Simulation summary

C28H18N2O2 [P21/c], at 3 GPa by r2SCAN+D3(BJ) => calculated electronic band gap 0.26 eV; vs experimental value: C28H18N2O2 (P21/c): optical gap = 1.7 eV (film, UV-vis absorption edge)
SnNi3Au3In3 [P3m1] by r2SCAN => volume 19.1 Å3/atom
ordered Zr0.5Ti0.5PdSi [I-4] by PET-OMat-S (machine-learned potential) => E_f -0.27 eV per atom
In4NAs2Sb [R3m], -3% uniaxial strain along [0001] by PET-OMat-S (machine-learned potential) => strain energy per atom 6.596 meV per atom, uniaxial stress (tension positive) -2.525 GPa
CH4N2Se [P4/nmm] by MACE-MPA-0+D3(BJ) (machine-learned potential) (remark: doubtful: it relaxed to a cell whose proportions differ from the given one's by over 8%) => volume 11.9 Å3/atom
Ir4N [Pm-3m] by MACE-MPA-0 (machine-learned potential) => G_VRH 88.95 GPa, isotropic Young's modulus in the Voigt–Reuss–Hill (VRH) scheme 241.5 GPa, elastic stiffness c11 458.4 GPa, elastic stiffness c12 195.1 GPa, elastic stiffness c44 68.08 GPa, VRH Poisson's ratio 0.358
Ca3AlN3 [Cmcm] by PBEsol => E_f -1.04 eV per atom
Sr2PtPd3Ga4 [P-4m2] by mBEEF => density of electronic states g(E) within roughly 0.2 eV on either side of the Fermi level 0.548 states/eV per atom
Fe7Ni3 [C2/m] by PBEsol => density of electronic states g(E) within roughly 0.2 eV on either side of the Fermi level 1.201 states/eV per atom, electron spin polarization in an energy window around EF -7.11 %, G_VRH 65.79 GPa, isotropic Young's modulus in the Voigt–Reuss–Hill (VRH) scheme 168.3 GPa, highest spin magnetic moment among all atomic sites 2.327 μ_B, VRH Poisson's ratio 0.279
ordered Hg0.375Mg0.625S0.875Se0.125 [P3m1], +1% biaxial strain in the (0001) plane by PBEsol => calculated electronic band gap 0.61 eV
CsRbPtH4 [I-4m2], +2% uniaxial strain along [100], other dimensions held by r2SCAN => calculated electronic band gap 2.81 eV
Ga5Al3N5As3 [Pm] by r2SCAN => volume 15.4 Å3/atom
GaSbO4 [Pnc2] by DD-r2SCANH => calculated lowest direct band-gap energy E_dir 3.999 eV
ordered Hf0.5Zr0.25Ti0.25O2 [Pmm2] by r2SCAN => me* 1.41 mₑ
C4H9NO4Se [Pc] by HISS => calculated lowest direct band-gap energy E_dir 5.928 eV, harmonic mean of the directional hole effective masses 2.488 mₑ
indium(III) antimonide [Cmcm], at 4 GPa by PBEsol => reflectivity at 589 nm 77.73 %, optical constant n at 589 nm 3.060, 589 nm extinction coefficient 6.203, optical constant n at 193 nm 0.507, 193 nm extinction coefficient 2.305; vs experimental value: InSb (zincblende, F-43m) at ambient pressure: refractive index = 4 (300 K)
Ni8AuInSn2 [P3m1] by TM => density of electronic states g(E) within roughly 0.4 eV on either side of the Fermi level 0.859 states/eV per atom
MgZrS2 [P63/mmc] by MACE-MPA-0+D3(BJ) (machine-learned potential) => G_VRH 64.07 GPa, isotropic Young's modulus in the Voigt–Reuss–Hill (VRH) scheme 162.9 GPa, elastic stiffness c11 197.0 GPa, elastic stiffness c12 82.40 GPa, elastic stiffness c13 72.19 GPa, elastic stiffness c33 220.3 GPa
Pt6Ni5Si [Cmmm] by r2SCAN => density of electronic states g(E) within roughly 0.4 eV on either side of the Fermi level 0.928 states/eV per atom, electron spin polarization in an energy window around EF -59.21 %, highest spin magnetic moment among all atomic sites 0.932 μ_B
CrIrTe [Cmcm], at 6 GPa by rVV10 => volume 19.2 Å3/atom
TiMnCoGa [F-43m], -2.4% biaxial strain in the (001) plane by r2SCAN (remark: doubtful) => net magnetization 1.06 μB/atom
MgCrMoO6 [Cm] by MACE-MPA-0 (machine-learned potential) => lowest ω_opt(Γ) (< 0 if imaginary) 70.17 cm⁻¹
VTaSe4 [P2/c] by PBEsol+DMFT => calculated electronic band gap 0.00 eV
AgCu2GaTe4 [I-42m] by N12 => E_f -0.10 eV per atom
tungstic oxide [Pm-3m], at 5 GPa by MS-B86bl => volume 13.7 Å3/atom; vs experimental value: WO3 (P21/c) at ambient pressure: volume = 13.22 Å³/atom (diffraction)
TaS2H [R3m] by r2SCAN (remark: doubtful: it includes the strain energy of another functional's geometry) => E_f -1.01 eV per atom
LaAl2Si2 [P-3m1] by MS2 => E_f -0.42 eV per atom
FePdNi [I4mm] by r2SCAN+rVV10 => density of electronic states g(E) within roughly 0.2 eV on either side of the Fermi level 0.699 states/eV per atom, average Fermi velocity 4.313 10⁵ m/s, electron spin polarization in an energy window around EF -57.02 %, highest spin magnetic moment among all atomic sites 3.135 μ_B
okayamalite (Ca2B2SiO7), +2% uniaxial strain along [100] by AM05 => calculated electronic band gap 5.82 eV
SrIrRhO6 [P-31c] by MACE-MPA-0 (machine-learned potential) => incompressibility 79 GPa
Na3VTe4 [R3m] by MACE-MPA-0+D3(BJ) (machine-learned potential) => incompressibility 21 GPa
In3PAs2 [I-4m2] by LMBJ => me* 0.06 mₑ